DFT results

Formula & Symmetry & Case & experimental value & Method & Remark & Result \\
\hline
ordered PbSe$_{0.5}$Te$_{0.5}$ & No. 129 & +0.8% biaxial strain parallel to (001) & - & SOGGA & - & energy relative to the unstrained structure 1.681 meV atom⁻¹; avg. in-plane stress (+ = tension) 1.099 GPa \\
Li$_2$PbGeS$_3$Se & No. 8 & -1% biaxial strain parallel to (010) & - & PBEsol & without LO-TO splitting & ω$_{max}$(Γ) 394 1/cm \\
AuIn & No. 194 & - & AuIn (phase not stated): formation enthalpy = -10.8 kcal/mol (298.15 K) & LAK & - & ΔE$_f$ -0.25 eV atom⁻¹ \\
ordered CuInS$_{1.5}$Te$_{0.5}$ & No. 5 & strained +2.4% in shear between [100] and [010] & - & M05-2X & - & calculated band gap E$_g$ 3.57 eV \\
ZrPtNiZn & I-4m2 & - & - & PBEsol & - & ΔE$_f$ -0.62 eV atom⁻¹ \\
BiSc$_3$Se$_6$ & No. 6 & - & - & rVV10 & - & calculated band gap E$_g$ 1.24 eV \\
MgAu$_2$SiSe$_4$ & No. 121 & - & - & HISS+SOC & - & electron effective mass 0.13 m_0 \\
B4PSb3 & R3m & - & - & HSE06 & - & calculated lowest direct band-gap energy E$_{dir}$ 1.462 eV \\
ZrSnTe4 & I-4 & - & - & PBEsol & - & C$_{44}$ 6.64 GPa; polycrystalline Poisson's ratio ν (Hill average) 0.366; longitudinal wave velocity of the polycrystalline aggregate 1.911 km/s; transverse wave speed c$_T$ in a polycrystalline solid 0.878 km/s; Debye temperature Θ$_D$ from the average sound velocity 89.21 K \\
ordered Hf$_{0.5}$Zr$_{0.5}$RuSb & No. 115 & - & - & HSE06 & - & density of states within about 0.2 eV of the Fermi energy 1.009 states/eV per atom \\
ordered ScSi$_{0.5}$Ge$_{0.5}$Te$_3$ & No. 146 & - & - & r2SCAN+D3(BJ) & - & mean atomic volume 30.7 Å³/atom \\
In$_3$TaS$_4$ & No. 217 & - & - & LDA & - & mean atomic volume 24.8 Å³/atom \\
Mg$_2$AuCu & No. 123 & - & - & HISS+SOC & - & calculated band gap E$_g$ 0.00 eV \\
ZrAg$_5$ & No. 65 & using the ZrPd$_5$ cell parameters & - & HSE06 & - & density of states within about 0.2 eV of the Fermi energy 0.450 states/eV per atom \\
TaWMo$_2$N$_4$ & No. 25 & - & - & PBEsol & - & mean atomic volume 10.1 Å³/atom \\
HgSnAs2 & I-42d & - & - & PBEsol & - & bulk modulus B 55 GPa \\
PbSi$_3$CGe$_3$ & No. 38 & (010) plane strained biaxially by +2.25%, remaining dimensions unchanged & - & v2-sregTM & - & density of states within about 0.2 eV of the Fermi energy 0.260 states/eV per atom \\
AgScSe2 & I-42d & - & - & TASK & doubtful & reciprocal of the direction-averaged inverse hole effective mass 1.530 m_0 \\
Na2AgAsO4 & I-4 & - & - & rev-vdW-DF2 & - & mean atomic volume 14.2 Å³/atom \\
SiC & No. 65 & +0.8% biaxial strain parallel to (001) & unstrained SiC (R3m): volume = 10.33 Å³/atom (diffraction) & SCAN+rVV10 & - & mean atomic volume 14.6 Å³/atom \\
TiAgCu$_4$ & No. 216 & - & - & PBEsol & - & mean atomic volume 12.9 Å³/atom \\
BeZnSe$_2$ & No. 166 & - & - & SevenNet-l3i5 (machine-learned potential) & - & mean atomic volume 16.9 Å³/atom \\
Tl$_2$Se & No. 164 & using the In$_2$Se cell parameters & - & r2SCAN & - & density of states within about 0.2 eV of the Fermi energy 0.162 states/eV per atom \\
SrMgNBr & R-3m & - & - & PBEsol & - & ΔE$_f$ -1.18 eV atom⁻¹ \\